DFT results

VSi3C4 in P3m1, constrained to the TaSi3C4 lattice / PBEsol / calculated E_gap: 0.00 eV
Sn2S3Se in Pmc21 / HSE06@PBE / calculated E_gap: 1.40 eV
HfTiSi2O8 in I-4m2, constrained to the HfZrSi2O8 lattice / HSE06 / calculated E_gap: 3.85 eV
Sn2PI in Pmc21, under biaxial strain of -2.25% in the (100) plane / LDA / calculated E_gap: 0.00 eV
KI in Fm-3m, at 4.5 GPa / LDA / calculated E_gap: 4.32 eV [observed: KI (Fm-3m) at ambient pressure: band gap = 6.34 eV]
BaSnP2O8 in C2/m, ε_[001] = +2.4%, uniaxial / HSE06@PBE / calculated E_gap: 5.82 eV [observed: unstrained BaSnP2O8 (C2/m): optical gap = 3.65 eV (UV absorption edge, UV-Vis absorption)]
W2Mo in Cmme / SCAN / calculated E_gap: 0.00 eV
ordered GaP0.5As0.5 in P3m1, ordering with P3m1 symmetry, 33% of pairs unlike / HSE06@PBE / calculated E_gap: 1.80 eV [observed: GaP0.5As0.5 (alloy, F-43m): band gap = 2.0 eV (300 K)]
Co3IrSi8 in Cmmm / BLYP / calculated E_gap: 0.00 eV
H4MgO2Cl2 in C2/m / PBE / calculated E_gap: 5.48 eV
TiSe2 in P-3m1, constrained to the HfSe2 lattice / PBE / calculated E_gap: 0.00 eV [observed: unstrained TiSe2 (1T, normal (undistorted) phase, P-3m1): band gap = 0.08 eV (single crystal, ARPES)]
RbO4Cl in F-43m, constrained to the CsO4Cl lattice / HSE06 / calculated E_gap: 6.72 eV
KCu4As2 in R-3m, -1.5% biaxial strain in the (0001) plane / PBEsol / calculated E_gap: 0.00 eV
Mo4SeS7 in Cm / r²SCAN / calculated E_gap: 0.85 eV
Cd2AuAg in Fm-3m / LDA / calculated E_gap: 0.00 eV
Sb10Se3 in R-3m / HSE03 / calculated E_gap: 0.00 eV
MoAg in Cmmm, under biaxial strain of +1.6% in the (001) plane / TPSS / calculated E_gap: 0.00 eV
PbGeCSe in R3m, external pressure of 2 GPa / RPBE / calculated E_gap: 0.43 eV
Rb2PtCl4 in P4/mmm / PBE0@PBE / calculated E_gap: 4.27 eV
MgCd3Zn2S6 in P3m1, ε_[1-100] = -0.75%, uniaxial / HSE06@PBE / calculated E_gap: 2.25 eV
NaPb2LaTi4O12 in P-42m / revPBE / calculated E_gap: 1.76 eV
Na2CuP in Cmcm, +2.4% uniaxial strain along [100] / HSE06 / calculated E_gap: 1.36 eV
ordered GaAs0.75P0.25 in Pmm2 / r²SCAN / calculated E_gap: 1.24 eV [observed: GaAs0.75P0.25 (alloy, F-43m): band gap = 1.72 eV (film, photoluminescence)]
K3Cl2I in P-6m2, external pressure of 8 GPa / GW (G0W0 from LDA) / calculated E_gap: 5.41 eV
B2NP in R3m / PBE / calculated E_gap: 0.35 eV
WMnO4 in Cmmm, constrained to the CrMnO4 lattice / PBE / calculated E_gap: 0.00 eV
B2 IrAl in Pm-3m / LDA (VWN) / calculated E_gap: 0.00 eV
WO3 in Cmcm, +3.6% uniaxial strain along [001], other dimensions held / PBE0@PBE / calculated E_gap: 3.28 eV [observed: unstrained WO3 (phase not stated): band gap = 2.8 eV (orthorhombic)]
Ga4Al4P3As5 in Pm, ε_[010] = -1.6%, uniaxial / HSE06@PBE / calculated E_gap: 1.84 eV
RuPtAg2Al8 in C2, constrained to the RuPtCu2Al8 lattice / PBEsol / calculated E_gap: 0.00 eV
MnFePtNi5 in Pmmm / LDA / calculated E_gap: 0.00 eV
Li2HfWO6 in R3, +2.4% uniaxial strain along [0001] / HSE06@PBE / calculated E_gap: 4.80 eV